Within HSE06 hybrid DFT, Ga₃Ge₂NiSc₃ in P6̄2m, #189 is found to have a N(E) within ~0.2 eV of EF of 0.405 states/eV per atom.
LuP₂Ta in P6₃/mmc, #194 was studied in r2SCAN+rVV10, where its E_f equals -1.26 eV atom⁻¹.
Within r2SCAN meta-GGA, Ag2Bi2O2SSe in P4mm is found to have a hole effective mass mh* harmonically averaged over directions of 0.468 m_0.
Within DSH, BSe in R3̄m, #166 is found to have a calculated smallest direct gap of 4.227 eV.
Within SevenNet-l3i5 (machine-learned potential), Mg₂Sr in Fd3̄m, #227 is found to have a V/N of 31.3 Å³ per atom. Measurements on Mg2Sr (P63/mmc) find a volume of 31.40 Å³/atom (diffraction).
AuCu in Pm3̄m, #221 was studied in HSE12s (remark: doubtful), where its average vF equals 15.56 10⁵ m/s.
Within r2SCAN meta-GGA, Ge₂LaO₈Ta in I4̄, #82 is found to have an E_f of -2.53 eV atom⁻¹.
Within OFR2, ordered Ba₀.₅Ca₀.₅Cu₂Si₂N in Cmmm, #65 is found to have a V/N of 15.5 Å³ per atom.
Within r2SCAN meta-GGA, InMg₂SnSr in I4mm, #107 (+3.6% shear deformation between [110] and [001]) is found to have a N(E) within ~0.2 eV of EF of 0.236 states/eV per atom, a total energy per atom referenced to zero strain of 3.886 meV per atom and a shear stress of 1.232 GPa.
GaPt₂Sc in P4/mmm, #123 was studied in r2SCAN meta-GGA, where its E_f equals -1.01 eV atom⁻¹.
AgCuInTe₄Tl in I4̄, #82 was studied in PET-OMat-S (machine-learned potential), where its bulk modulus B0 equals 37 GPa.
Al₄As₃In₃P₄ in R3m, #160 was studied in r2SCAN+D4, where its V/N equals 23.5 Å³ per atom.
β-AuSe (uniaxially strained by +1.5% along [001]) was studied in rev-vdW-DF2, where its N(E) within ~0.2 eV of EF equals 0.091 states/eV per atom.
Within DFT-LDA, O₆Se₂Sn in P2₁/c, #14 (under biaxial strain of -2.4% in the (100) plane) is found to have a V/N of 13.7 Å³ per atom.
AlLiSe₂ in R3̄m, #166 was studied in LC-ωPBE, where its calculated energy band gap equals 7.10 eV. When AlLiSe2 (Pna21) is measured, the band gap is 3.6 eV (powder, optical band gap).
Within r2SCAN meta-GGA, N₃Zr₄ in I4/mmm, #139 is found to have a D_calc of 6.967 g/cm^3, an average nearest-neighbor distance of 2.249 Å, a lattice constant a of 4.579 Å, a lattice constant c of 9.252 Å and a d_avg (Zr site to first-shell neighbours) of 2.285 Å.
Within HSE03, Cd₂SSe₂Sn in P3m1, #156 is found to have an effective mass of electrons of 0.64 m_0.
Within PET-OMat-S (machine-learned potential), GePbSi₂Sn₄ in I4̄, #82 is found to have a transverse sound velocity vt of the polycrystalline aggregate of 2.194 km/s and a Debye temperature (elastic) of 230.3 K.
B₂Ba₂MgS₆ in C2/m, #12 was studied in r2SCAN meta-GGA, where its ⟨ε∞⟩ equals 4.685 and its directionally averaged long-wavelength refractive index equals 2.164.
Within PET-OMAD-S (machine-learned potential), K2PbHfTe4 in P2/m (at 1 GPa) is found to have a V/N of 32.9 Å³ per atom.
Sb₄Se₃ in R3̄m, #166 (at a pressure of 3 GPa) was studied in optPBE-vdW, where its V/N equals 27.6 Å³ per atom.
Within HSE06 hybrid DFT, AlCu₂Sr₂ in Immm, #71 is found to have a V/N of 25.8 Å³ per atom.
AlLuO₃ in P2₁/m, #11 (at the lattice parameters of ScAlO₃) was studied in HSE06+BSE (remark: doubtful), where its binding energy of the lowest zero-momentum exciton equals 0.938 eV, its energy of the first bright exciton equals 5.734 eV and its BSE refractive index at 589 nm equals 1.883. In the lab, unstrained AlLuO3 (Pnma) shows a refractive index of 1.94 (298 K, Ce-activated).
F₆INa in R3̄, #148 was studied in r2SCAN meta-GGA, where its softest optical mode frequency at q = 0 (negative if unstable) equals 38.94 cm^-1.
CCoN₂ in P6₃/mmc, #194 (under biaxial strain of -3% in the (0001) plane) was studied in HSE06 hybrid DFT, where its V/N equals 8.4 Å³ per atom.
NbO₆ScSr₂ in R3̄, #148 was studied in HSE06 hybrid DFT, where its calculated energy band gap equals 4.63 eV.
AsBrSr₂ in R3̄m, #166 was studied in DFT (PBEsol), where its softest optical mode frequency at q = 0 (negative if unstable) equals 66.54 cm^-1, its ⟨ε∞⟩ equals 6.061 and its directionally averaged long-wavelength refractive index equals 2.462.
CuRhScZr in F4̄3m, #216 was studied in HSE06 hybrid DFT, where its C44 equals 46.51 GPa, its Poisson's ratio (Voigt–Reuss–Hill average) equals 0.353, its longitudinal wave speed cL in a polycrystal equals 5.164 km/s, its transverse sound velocity vt of the polycrystalline aggregate equals 2.459 km/s and its Debye temperature (elastic) equals 318.7 K.
HfNbSe₂Te₂ in P3̄m1, #164 (at the lattice parameters of HfTiSe₂Te₂) was studied in rVV10, where its N(E) within ~0.2 eV of EF equals 0.623 states/eV per atom.
Within r2SCAN+D3(BJ)-ATM, BeCdO₄Zn₂ in R3m, #160 (remark: doubtful) is found to have a ⟨ε∞⟩ of 4.649 and a directionally averaged long-wavelength refractive index of 2.156.
Ga₄Sb₂SnTe in I4̄2m, #121 was studied in DFT (PBEsol), where its V/N equals 29.1 Å³ per atom.
Within DFT (PBEsol), ordered ZnYCuAs₁.₅P₀.₅ in Cm, #8 (under biaxial strain of -1% in the (001) plane) is found to have a softest optical mode frequency at q = 0 (negative if unstable) of 66.14 cm^-1.